Compound; Space group; Case; Theory; Remark; Result; lab value
CrFeB2; No. 109; uniaxial strain ∥ [110]: +1%; GGA-PBE; -; "density of states within about 0.2 eV of the Fermi energy 0.551 states/eV per atom; degree of spin polarisation around EF -17.38 %; maximum spin magnetic moment on a single atom 1.571 Bohr magnetons; E_strained − E_unstrained 1.250 meV atom⁻¹; uniaxial stress (+ tensile, − compressive) 4.916 GPa"; -
Hf2ZrTiO8; Pmm2; at 5 GPa; GGA-PBE; -; V/N 11 Å3/atom; -
beta-silicon nitride; No. 176; -; GGA-PBE; -; calculated smallest valence-to-conduction band gap at the same k-point 4.451 eV; Si3N4 (cubic spinel, Fd-3m): band gap 4.8 eV (powder, soft X-ray absorption and emission spectroscopy)
barium metasilicate; No. 38; -; GGA-PBEsol; -; "a-axis length 3.192 angstrom; lattice constant b 6.334 angstrom; c 6.505 angstrom; density 5.389 g/cm^3; average nearest-neighbor distance ⟨dNN⟩ 1.863 angstrom"; BaSiO3 (monoclinic): density 4.4 g/cm³
TiPtS4; No. 10; under 6 GPa; GGA-PBEsol; -; "a-axis length 5.099 angstrom; lattice constant b 3.426 angstrom; c 5.630 angstrom; density 6.273 g/cm^3; average nearest-neighbor distance ⟨dNN⟩ 2.384 angstrom; mean Ti-site bond distance (CN = 6) 2.398 angstrom"; -
GdRu2Ge2; No. 139; biaxially strained by -1% in the (001) plane; GGA-PBEsol; -; "density of states within about 0.2 eV of the Fermi energy 0.609 states/eV per atom; degree of spin polarisation around EF -7.14 %; maximum spin magnetic moment on a single atom 6.803 Bohr magnetons; E_strained − E_unstrained 2.463 meV atom⁻¹; direction-averaged in-plane stress σip (positive for tension) -2.005 GPa"; -
InAlO3; No. 221; under 4 GPa; GGA-PBEsol; -; "a-axis length 3.654 angstrom; density 6.462 g/cm^3; average nearest-neighbor distance ⟨dNN⟩ 1.978 angstrom; smallest first-neighbour distance of oxygen 1.827 angstrom; longest O bond length in the first coordination shell 1.827 angstrom; relative volume change -1.926 %"; -
La2NiLiSb4; No. 115; -; GGA-PBE; -; "a-axis length 4.458 angstrom; c 10.11 angstrom; density 6.862 g/cm^3; average nearest-neighbor distance ⟨dNN⟩ 2.929 angstrom"; -
cadmium silicon arsenide; No. 39; same cell size and shape as CdGeAs2; GGA-PBEsol; -; calculated band gap 0.0 eV; unstrained CdSiAs2 (I-42d): band gap 1.55 eV
YSc3InN5; No. 107; -; B3LYP; -; calculated band gap 1.7 eV; -
ilmenite nickel titanate; -; uniaxial strain ∥ [1-100]: -2.4%; PBE+U; -; maximum spin magnetic moment on a single atom 1.741 Bohr magnetons; unstrained NiTiO3 (R-3): ordered moment 2.3 μB (for Ni, neutron diffraction)
SnZrTiS6; -; 2D form; PW91; -; VBM depth below vacuum 6.4 eV; -
chromium disilicide; No. 181; biaxially strained by -2.25% in the (0001) plane; DFT-LDA; -; V/N 11 Å3/atom; unstrained CrSi2 (P6422): volume 12.02 Å³/atom (diffraction)
bcc barium; -; -; GGA-PBEsol; -; "a-axis length 4.893 angstrom; density 3.893 g/cm^3; average nearest-neighbor distance ⟨dNN⟩ 4.237 angstrom; shortest Ba nearest-neighbor distance 4.237 angstrom"; a = 5.02 Å (bcc), density 3.65 g/cm³ (293 K)
ordered CdS0.5Se0.5; No. 156; under 0.5 GPa; HSE06@PBE; -; calculated band gap 1.6 eV; -
Co5PdNi4; No. 156; biaxially strained by -2.25% in the (0001) plane; GGA-PBEsol; -; "density of states within about 0.2 eV of the Fermi energy 1.009 states/eV per atom; degree of spin polarisation around EF -67.98 %; maximum spin magnetic moment on a single atom 1.712 Bohr magnetons; direction-averaged in-plane stress σip (positive for tension) -11.55 GPa"; -
MgFeO3; No. 148; biaxially strained by -2% in the (0001) plane; GGA-PBE; -; net spin moment 0.4 μB/atom; -
W2Mo2S5Se3; P3m1; -; GFN1-xTB (tight binding); doubtful: it relaxed to a cell whose proportions differ from the given one's by over 8%; V/N 18 Å3/atom; -
BaPd2As2; P4/mmm; -; SevenNet-l3i5 (machine-learned potential); -; formation energy from the elements -0.8 eV/atom; -
PbCdSe2; No. 8; -; GGA-PBEsol; -; calculated band gap 1.1 eV; -
cobalt ferrite; No. 227; biaxially strained by +1.5% in the (001) plane; GGA-PBEsol; -; net spin moment 0.7 μB/atom; unstrained CoFe2O4 (Fd-3m): saturation moment per atom 0.524 μB (extrapolated to 0 K and infinite field)
CoFe; Cmmm; -; rSCAN; -; formation energy from the elements -0.1 eV/atom; -
ZrSiC2; No. 186; -; optB88-vdW; -; electron effective mass 0.50 m0; -
Cs2AgGaF6; No. 225; -; PET-OMAD-S (machine-learned potential); -; "Hill-averaged shear modulus GH 14.13 GPa; Young's modulus (Voigt–Reuss–Hill average) 38.70 GPa; C11 63.41 GPa; C12 42.30 GPa; C44 17.18 GPa; Poisson's ratio (Voigt–Reuss–Hill average) 0.369"; -
ordered In0.5Ga0.5Te; -; 2D form; PBE+D3(BJ); doubtful; VBM depth below vacuum 5.3 eV; -
trigonal tellurium; No. 152; -; r2SCAN meta-GGA; -; V/N 36 Å3/atom; volume 33.94 Å³/atom (diffraction)
Mg2ZnO3; No. 71; (010) plane strained biaxially by +2%, remaining dimensions unchanged; PBE+D3; -; calculated smallest valence-to-conduction band gap at the same k-point 2.985 eV; -
ordered Si0.5Ge0.5; No. 8; -; PBEsol+SOC; doubtful: the gap is so narrow that the bands may be crossed or inverted; calculated band gap 0.1 eV; Si0.5Ge0.5 (alloy, amorphous): optical gap 1.45 eV (film, hydrogenated a-Si,Ge:H, about 50 at.% Ge, glow discharge, Tauc plot)
Se3MoO12; No. 75; -; r2SCAN meta-GGA; -; formation energy from the elements -0.6 eV/atom; -
magnesium tin nitride; No. 156; -; PET-OMat-S (machine-learned potential); without LO-TO splitting; top zone-centre optical mode 629 cm⁻¹; -
alpha-lithium aluminate; No. 166; biaxially strained by -0.75% in the (0001) plane; PBE+D4; -; electron effective mass 0.52 m0; -
Ta2C; Pbcn; -; PET-OMat-S (machine-learned potential); -; V/N 14 Å3/atom; Ta2C (P-3m1): volume 13.77 Å³/atom (293 K, diffraction)